Simulation summary

With HSE06, we obtain for SrLiP [P-6m2, hexagonal] a theoretical band gap of 1.44 eV.

With r2SCAN, we obtain for Ga4NAs3 [Amm2, orthorhombic] (same cell size and shape as Al4NAs3) a mean distance to the nearest neighbour of 2.199 Å and a mean distance from the Ga site to its first shell of neighbours of 2.221 Å.

With SCAN+rVV10, we obtain for ZnNb2C [P6_3/mmc, hexagonal] (ε_biax = +2% in the (10-10) plane, all other strains zero) a theoretical band gap of 0.00 eV.

With PBEsol, we obtain for ScNbCr4 [F-43m] a Poisson's ratio (Hill average) of 0.343, a longitudinal speed of sound in a polycrystal of 6.581 km/s, a transverse speed of sound in a polycrystal of 3.214 km/s and an elastic Debye temperature of 448.0 K.

Calculations on GaCu4Sc [F-43m, cubic] with HSE06 yield a shear modulus (Hill average) of 60.69 GPa, a Young's modulus (Hill average) of 155.1 GPa, an elastic constant C11 of 180.7 GPa, an elastic constant C12 of 84.28 GPa, an elastic constant C44 of 70.78 GPa and a Poisson's ratio (Hill average) of 0.278.

With PBEsol, we obtain for MnCd4SeTe4 [R3m, rhombohedral] (remark: not the ground state) a magnetic moment of 0.50 μB per atom.

Calculations on Nb2N [R-3m, rhombohedral] with r2SCAN (remark: without LO-TO splitting) yield a highest zone-center phonon of 533 cm⁻¹.

Calculations on Al2Co3Ge2 [Immm, orthorhombic] (+0.5% (100) biaxial strain) with r2SCAN yield a density of states within about 0.2 eV of the Fermi level of 0.408 states/eV per atom, an energy relative to the unstrained cell of 0.524 meV/atom and a mean in-plane stress, positive in tension of 1.446 GPa.

With PBEsol, we obtain for Pb2O3 [P21/c] a formation energy of -1.01 eV per atom. Experimentally, it has a formation enthalpy of -491.7 kJ/mol (298 K).

With PBEsol, we obtain for Nb2ZrN [P4/nmm, tetragonal] (remark: without LO-TO splitting) a highest zone-center phonon of 558 cm⁻¹.

With GFN1-xTB (tight binding), we obtain for skippenite (Bi2Se2Te) (+1.5% (0001) biaxial strain) an energy relative to the unstrained cell of 2.350 meV/atom and a mean in-plane stress, positive in tension of 0.902 GPa.

With PBEsol, we obtain for SnSrF6 [R-3, rhombohedral] an electron effective mass of 0.73 electron masses.

With r2SCAN, we obtain for TaKO3 [Pm-3m, cubic] ([001]–[110] shear strain: +3.6%) an energy relative to the unstrained cell of 5.538 meV/atom and a shear stress of 3.881 GPa.

With PET-OMAD-S (machine-learned potential), we obtain for LaCu3B [Pm-3m] a volume of 15.0 Å³ per atom.

With HSE06, we obtain for AlSiTe3 [C2/m, monoclinic] a theoretical band gap of 1.71 eV.

With SevenNet-0+D3(BJ) (machine-learned potential), we obtain for BiTlCl6 [P312, trigonal] a volume of 30.3 Å³ per atom.

Calculations on Pd4Se [P-42_1c, tetragonal] with OFR2 yield a volume of 15.5 Å³ per atom.

Calculations on Al7Ag [Fm-3m, cubic] with LDA yield a theoretical band gap of 0.00 eV.

Calculations on PbTe [P63/mmc] with HSE06 yield a theoretical band gap of 1.54 eV. In the lab, PbTe (rock salt, Fm-3m) shows a band gap of 0.19 eV (4 K, earlier experiment).

Calculations on NbTaCN [Imm2, orthorhombic] (same cell size and shape as TaMoCN) with r2SCAN yield a density of states within about 0.2 eV of the Fermi level of 0.552 states/eV per atom, a mean Fermi velocity of 3.316 10⁵ m/s, a Drude plasma energy (mean over directions) of 4.371 eV and a resistivity times mean free path, ρλ (mean over directions) of 9.783 10⁻¹⁶ Ω m².

With r2SCAN, we obtain for Cu2Ga2SSe3 [C2] a lowest optical phonon at the zone centre (negative if imaginary) of 67.07 cm⁻¹.

With HSE06, we obtain for InY3N [Pm-3m, cubic] (+0.75% (001) biaxial strain) a theoretical band gap of 0.00 eV.

With LDA, we obtain for CaSrNBr [P6_3mc, hexagonal] (remark: doubtful) an electron effective mass of 0.71 electron masses.

Calculations on CuCd2Pt3 [P-3m1, trigonal] with r2SCAN yield a formation energy of -0.18 eV per atom.